With HSE06, we obtain for alpha-PbO2-type H2Mg an average volume per atom of 9.9 Å3/atom. Experimentally, H2Mg (P42/mnm) has a volume of 10.27 Å³/atom (diffraction).
Calculations on KNbO3 (Cc, monoclinic) with r²SCAN yield an average volume per atom of 14.9 Å3/atom. As measured, KNbO3 (P4mm) has a volume of 12.98 Å³/atom (diffraction).
Calculations on O2Po (P42/mmc, tetragonal) with r²SCAN yield an average volume per atom of 15.7 Å3/atom. As measured, O2Po (Fm-3m) has a volume of 15.33 Å³/atom (diffraction).
Calculations on NiO6Pb2Te (C2/m, monoclinic) with HSE06 yield an average volume per atom of 12.7 Å3/atom.
With r²SCAN, we obtain for BaLa2Th(BO3)4 (P-1) an average volume per atom of 12.8 Å3/atom.
Calculations on NbSe2Sn2 (P63/mmc, hexagonal) with rev-vdW-DF2 yield an average volume per atom of 24.4 Å3/atom.
With r2SCAN+rVV10, we obtain for α-Hg2MoO4 an average volume per atom of 15.9 Å3/atom.
Calculations on Cs3InAs2 (P21/c) with r2SCAN+rVV10 yield an average volume per atom of 41.0 Å3/atom.
Calculations on CaO8Ta2Th (C2, monoclinic) with PBEsol yield an average volume per atom of 12.8 Å3/atom.
Calculations on Ge3MgN4 (P212121, orthorhombic) with r2SCAN+rVV10 yield an average volume per atom of 12.6 Å3/atom.
With r2SCAN+rVV10, we obtain for SrBr2·6H2O (P321) an average volume per atom of 11.1 Å3/atom. In the lab, it shows a volume of 11.54 Å³/atom (291 K, diffraction).
With HSE06+D3, we obtain for O3SnZr (R-3, rhombohedral) an average volume per atom of 16.6 Å3/atom.